## Nb2Te4O13 (P21/c, #14)
r2SCAN+D4 results
volume: 15 Å³/atom
observed: Nb2Te4O13 (P-1): volume = 14.45 Å³/atom (diffraction)

## HoAgPF (P4/nmm)
r²SCAN results
ΔHf: -2.0 eV atom⁻¹

## LaRhH3 (Pm-3m)
r²SCAN results
crystallographic density Dx: 7.48 g/cm³
energy above the lowest-energy combination of other phases: 5 meV per atom
E_coh: 3.91 eV atom⁻¹
electronic DOS g(EF): 0.31 per eV per atom

## AuCu3-type MgPd3
PBEsol results
logarithmically averaged phonon energy ħω_log: 13.1 meV
twice the first moment of the Eliashberg function α²F(ω): 67 meV²

## RuPtIn2Sn2 (R-3m, #166)
PBEsol results
logarithmically averaged phonon energy ħω_log: 10.4 meV
intrinsic London penetration depth: 44 nm
intrinsic coherence length ξ0: 253 nm
relative spread of the superconducting gap Δk across the Fermi surface: 59 %
twice the first moment of the Eliashberg function α²F(ω): 109 meV²

## LaCuGa (P-6m2, #187)
r²SCAN results
crystallographic density Dx: 6.81 g/cm³
energy above the lowest-energy combination of other phases: 20 meV per atom
electronic DOS g(EF): 0.64 per eV per atom

## ThSn2O4 (I4/mmm, #139)
HSE06 results
total magnetic moment per atom: 0.0 μ_B/atom

## CaC6 (Cmcm, #63)
r²SCAN results
ΔHf: 0.0 eV atom⁻¹

## InSCl (P21/m, #11)
HSE06 results
computed energy band gap: 2.6 eV

## ZrAu2Zn (P4/mmm, #123)
PBEsol with the coupling to phonons results
electronic specific heat coefficient γ: 8.06 mJ/(mol K²)

## SrRh4Ge6 (P-6m2, #187)
PBEsol results
ΔHf: -0.5 eV atom⁻¹

## ordered LiBa0.5Sr0.5N (P-3m1, #164)
r2SCAN+rVV10 results
computed energy band gap: 1.1 eV

## Hf3AlN (Cmcm)
PET-OMAD, quasi-harmonic to first order, on a structure that the potential relaxed and DFT didn't results
MLIP-predicted c-axis CTE at room temperature: 10.5 ×10⁻⁶ K⁻¹

## RaB2C2 (I4/mcm, #140)
HSE06 results
computed min. direct gap: 0.90 eV

## ThRh3B (Pm-3m, #221)
r²SCAN results
crystallographic density Dx: 11.92 g/cm³
energy above the lowest-energy combination of other phases: -30 meV per atom
E_coh: 6.62 eV atom⁻¹
electronic DOS g(EF): 0.08 per eV per atom

## NdAlGe (I41md, #109)
r²SCAN results
ΔHf: -0.8 eV atom⁻¹

## Th2PNF2 (P4/nmm, #129)
r²SCAN results
total magnetic moment per atom: 0.0 μ_B/atom

## KNbO3 (Pm-3m, #221)
r²SCAN results
volume: 13 Å³/atom
observed: KNbO3 (P4mm): volume = 12.98 Å³/atom (diffraction)

## Na2LiAlF6 (Fm-3m, #225)
HSE06 results
computed min. direct gap: 9.22 eV

## CaIn2Te3I2 (P3m1)
r2SCAN+rVV10 results
conduction-band density of states effective mass: 1.91 m_0
lightest principal electron mass: 0.41 m_0
electron effective mass in the heaviest direction: 6.94 m_0
splitting between the lowest and next conduction bands at the conduction band minimum: 0.38 eV
hole density-of-states effective mass: 4.27 m_0
hole effective mass in the lightest direction: 0.43 m_0

## LuBeF5 (P4/n)
r²SCAN results
crystallographic density Dx: 4.88 g/cm³
E_coh: 5.76 eV atom⁻¹

## La2ThO4Te (P4/mmm, #123)
r²SCAN results
bulk elastic modulus: 98 GPa

## Ba2YBiO6 (R-3, #148)
PBEsol, with polar phonons by Feynman's polaron results
electron large-polaron effective mass: 0.808 m_0

## Na3TcO2N2 (Fmm2)
r2SCAN+rVV10 results
volume: 16 Å³/atom